Crystal; Symmetry; System; Theory; Remark; Formation energy [eV atom⁻¹]; experiment
rhombohedral SnCdTe2; R-3m, rhombohedral; -; MACE-MPA-0 (machine-learned potential); -; -0.33; -
rhombohedral NaLiNb2O6; R3m, rhombohedral; -; GGA-PBEsol; -; -2.59; -
Pt2PdNiSi4; Pm; -; r²SCAN; doubtful: it includes the strain energy of another functional's geometry; -0.59; -
orthorhombic MgSiAsP; I212121, orthorhombic; -; GGA-PBEsol; -; -0.35; -
stishovite (silicon(IV) oxide); -; -; DFT-LDA; doubtful: it includes the strain energy of another functional's geometry; -3.06; formation enthalpy = -874.4 kJ/mol (stishovite, 298 K)
monoclinic Be2Zn4Te2SSe3; Cm, monoclinic; -; PET-OMat-S (machine-learned potential); -; -0.58; -
rhombohedral InGaO3; R-3, rhombohedral; -; GGA-PBE; -; -1.67; -
monoclinic Cd3Hg2STe4; Cm, monoclinic; -; revTPSS; doubtful: it includes the strain energy of another functional's geometry; -0.25; -
orthorhombic Mg2CdZnO4; Pmm2, orthorhombic; -; GGA-PBEsol; -; -1.93; -
cubic ordered AgBr0.75Cl0.25; Pm-3m, cubic; -; GGA-PBE; -; -0.40; -
BiSbSe3; R3m; sheet, 1 layer; r²SCAN; doubtful: it includes the strain energy of another functional's geometry; -0.33; -
monoclinic Ba2BiSbS6; C2/m, monoclinic; -; PET-MAD-S 1.6 (machine-learned potential); -; -1.16; -
tetragonal PbSnTe2; P4/mmm, tetragonal; -; PET-OMAD-S (machine-learned potential); -; -0.33; -
monoclinic Hf6CN5; C2/m, monoclinic; -; r²SCAN; -; -1.89; -
rhombohedral In8Sb3PAs4; R3m, rhombohedral; -; GGA-PBEsol; -; -0.12; -
monoclinic ZrSnSe4; P2/m, monoclinic; 2D sheet, 1 layer; DFT-LDA; -; -0.77; -
monoclinic ZrTiSiGe; P21/m, monoclinic; -; GGA-PBE; doubtful: it includes the strain energy of another functional's geometry; -0.74; -
cubic MgSn3Se4; Pm-3m, cubic; -; MACE-MPA-0 (machine-learned potential); -; -0.58; -
orthorhombic TiPtSi2; Pmc21, orthorhombic; -; GGA-PBE; -; -0.56; -
monoclinic Cd3S2Se; Cm, monoclinic; -; PBE+D3; doubtful: it includes the strain energy of another functional's geometry; -0.67; -
orthorhombic germanium(II) selenide; -; -; PET-MAD-S 1.6 (machine-learned potential); doubtful: it includes the strain energy of another functional's geometry; -0.18; formation enthalpy = -50.3 kJ/mol (298.15 K)
rh-diindium trioxide; -; -; DFT-LDA; -; -1.91; formation enthalpy = -925.92 kJ/mol (α, 298 K)
h-TiAl2; -; -; AM05; doubtful: it includes the strain energy of another functional's geometry; -0.44; -
rhombohedral bismuth(III) iodide; R-3, rhombohedral; -; DFT-LDA; doubtful: it includes the strain energy of another functional's geometry; -0.81; formation enthalpy = -150.6 kJ/mol (298.15 K, quoted from Cubicciotti)
rhombohedral PbCdSSe; R3m, rhombohedral; -; GGA-PBEsol; -; -0.52; -
trigonal La3YO6; P3m1, trigonal; -; GGA-PBE; doubtful: it includes the strain energy of another functional's geometry; -3.34; -
LiMg4B3N6; Im-3m; -; PET-OMat-S (machine-learned potential); -; -0.81; -
BaZrTe6; Amm2; -; vdW-DF-C09; doubtful: it includes the strain energy of another functional's geometry; -0.74; -
monoclinic VMoNi4; C2/m, monoclinic; -; DFT-LDA; doubtful: it includes the strain energy of another functional's geometry; -0.16; -
orthorhombic TiNiTaCo6Al3; Pmm2, orthorhombic; -; DFT-LDA; doubtful: it includes the strain energy of another functional's geometry; -0.37; -
Sn2PtS3Se3; Cm; sheet, 1 layer; optB88-vdW; doubtful: it includes the strain energy of another functional's geometry; -0.36; -
tetragonal lithium indium ditelluride; I4/mcm, tetragonal; -; r²SCAN; doubtful: it includes the strain energy of another functional's geometry; -0.62; -